Computed values

compound	symmetry	system	theory	remark	result	measured
AgMgAuSn	F-43m	at 3 GPa	rev-vdW-DF2	-	atomic volume 18.8 Å^3/atom	-
CoInNi	#194	-	GGA-PBE	-	atomic volume 14.1 Å^3/atom	-
Al2AsB2N3	#156	-	PET-OMat-S (machine-learned potential)	-	atomic volume 10.4 Å^3/atom	-
fcc Sc	-	-	GGA-PBE	-	volumetric mass density 3.034 g/cm³; mean NN distance 3.265 Å; unit-cell parameter a 4.617 Å; average nearest-neighbor distance at the 12-coordinate Sc site 3.265 Å	a = 4.541 Å (diffraction); Sc (α, P63/mmc): density = 3 g/cm³ (300 K)
Ir2Cu3Al3	P-6m2	-	GGA-PBE	-	atomic volume 14.8 Å^3/atom	-
CHf	#194	-	GGA-PBE	-	atomic volume 13.3 Å^3/atom	-
Mo3ReS4Te4	Pm	at 2 GPa	r2SCAN+D3(BJ)	-	atomic volume 20.5 Å^3/atom	-
Ge7Si	#156	-	GGA-PBE	doubtful: so small a gap may close between the k-points	calculated band gap Eg 0.05 eV	-
CNNbV	#123	+1.2% biaxial strain in the (001) plane	PET-OMAD-S (machine-learned potential)	-	atomic volume 10.0 Å^3/atom	-
K2ClBr	P4/mmm	at 4.5 GPa	SCAN	-	average electron effective mass 0.39 m_0	-
GeO4Si	#65	+1.6% uniaxial strain along [100]	revPBE+D3(BJ)	-	atomic volume 8.8 Å^3/atom	-
MgO2Zn	#31	-2.4% uniaxial strain along [001], other dimensions held	r2SCAN+rVV10	-	energy relative to the unstrained structure 3.739 meV atom⁻¹; uniaxial stress (tension positive) -4.209 GPa	-
MgO6Sr2W	#87	-3% biaxial strain in the (001) plane, other dimensions held	GGA-PBEsol	-	average electron effective mass 1.19 m_0	-
CsRbSnCl6	F-43m	-	SevenNet-l3i5 (machine-learned potential)	-	longitudinal wave velocity of the polycrystalline aggregate 2.229 km s⁻¹; S-wave velocity of the polycrystalline material 1.195 km s⁻¹; Debye temperature from elastic constants 123.9 K	-
InSe	#140	on the lattice of InTe	GGA-PBEsol	-	mean NN distance 2.869 Å; average nearest-neighbor distance at the 2-coordinate Se site 2.648 Å	-
BiO6Pb2Ta	#123	-	GGA-PBEsol	-	atomic volume 15.0 Å^3/atom	-
Nb2O6PbSn	#123	+2.4% biaxial strain in the (100) plane	MACE-MPA-0 (machine-learned potential)	-	energy relative to the unstrained structure 13.54 meV atom⁻¹; average in-plane stress (tensile positive) 6.489 GPa	-
rutile O2Ti	-	+1% biaxial strain in the (001) plane, other dimensions held	GGA-PBEsol	doubtful	lowest Γ-point phonon frequency excluding acoustic modes (imaginary reported as negative) -73.63 cm^-1	-
O9Pb3SnTi2	#8	-	r²SCAN	-	calculated band gap Eg 2.63 eV	-
B2GaN2P	#156	on the lattice of AlB2N2P	GGA-PBE	doubtful	average electron effective mass 0.43 m_0	-
AgLiO	#139	started as I-4m2	HSEsol	-	calculated Eg^dir 2.902 eV	-
HfSSe	C2/m	-	LDA (VWN)	doubtful: the gap is so narrow that the bands may be inverted	average electron effective mass 0.40 m_0	-
AgTaO3	Pm-3m	-	GGA-PBEsol	-	calculated band gap Eg 1.60 eV	-
GaO6ScY2	#146	-	GGA-PBEsol	doubtful	orientationally averaged effective hole mass (harmonic average) 2.012 m_0	-
Mn6ZnAlC2	P4/mmm	-	MACE-MPA-0 (machine-learned potential)	-	GH 88.95 GPa; isotropic Young's modulus in the Voigt–Reuss–Hill (VRH) scheme 224.7 GPa; elastic stiffness c11 278.9 GPa; elastic stiffness c12 97.73 GPa; elastic stiffness c13 97.25 GPa; elastic stiffness c33 278.8 GPa	-
rubidium-intercalated graphite (C8Rb)	-	+2.4% uniaxial strain along [010], other dimensions held	revPBE+D3(BJ)	doubtful	mean density of states in a window of roughly ±0.4 eV centred on EF 0.187 states/eV per atom	-
BiNbO6Pb2	#38	-	GGA-PBE	-	atomic volume 18.3 Å^3/atom	-
rock-salt GeSe	#225	-	GGA-PBEsol	-	unit-cell parameter a 5.556 Å; volumetric mass density 5.870 g/cm³; mean NN distance 2.778 Å	a = 5.73 Å (high-temperature cubic B1); GeSe (Pnma): density = 5.6 g/cm³
Sr3SSe2	P-6m2	-	GGA-PBE	-	orientationally averaged effective hole mass (harmonic average) 0.887 m_0; GH 25.74 GPa; isotropic Young's modulus in the Voigt–Reuss–Hill (VRH) scheme 64.31 GPa; elastic stiffness c11 73.98 GPa; elastic stiffness c12 27.27 GPa	-
HfN8Si5	#6	-	GFN1-xTB (tight binding)	-	bulk modulus B0 163 GPa	-
CdFe2O6Sr3	#12	+1.6% biaxial strain in the (100) plane, other dimensions held	GGA-PBE	-	magnetic moment per atom 0.56 μB/atom	-
zinc-blende CdS	F-43m	-	DFT-LDA	-	atomic volume 23.7 Å^3/atom	volume = 24.81 Å³/atom (diffraction)